First-principles data

[HSE] BiAlCdTe (R3m): largest eigenvalue of the κl tensor at 300 K (HSE06 + BTE) = 7.61 W m⁻¹ K⁻¹
[r²SCAN] Bi2TcSc6 (P-62m), (11-21) surface: surface energy per unit area = 1.22 J m-2
[HSE] brookite TiO2: atomic volume = 10.6 Å3/atom [experiment: volume = 10.72 Å³/atom (diffraction)]
[r²SCAN] Sr2CuTeO6 (I4/m), (101) surface: valence band maximum below the vacuum level = 5.17 eV
[r²SCAN] Zr5GaSb3 (P63/mcm), (11-22) surface: surface energy per unit area = 1.40 J m-2
[r²SCAN+D4] As4Se3 (Pnma): atomic volume = 28.9 Å3/atom
[r²SCAN+rVV10, for the best-conducting or the mean polarisation] Y4InTe3 (Cmmm) (remark: above a zero of ε1 at 0.92 eV that is too damped to count): Epl of the lowest plasmon mode (best-conducting or average polarization) = 15.15 eV
[Boltzmann equation in r²SCAN] La2IrO6 (P21/c): r2SCAN coherence fraction κC/(κP + κC) at 300 K = 7.20 %, mean fractional phonon linewidth ⟨Γ/ω⟩ at T = 300 K from r²SCAN = 2.5 %